First-principles data

[r2SCAN meta-GGA] MgGe₂TeO₆ (Fm3̄m, cubic): heat of formation = -1.17 eV per atom
[PBE+D3(BJ)] zinc-blende CdTe (F-43m): G_H = 12.47 GPa, Young's modulus E in the Hill approximation = 33.91 GPa, c11 = 49.96 GPa, c12 = 35.36 GPa, c44 = 17.85 GPa; vs measured: shear modulus = 14.2 GPa, Young's modulus = 37 GPa (zincblende), C11 = 53.6 GPa (300 K), C12 = 37.4 GPa (single crystal, 300 K), C44 = 19.94 GPa (zincblende, 298 K)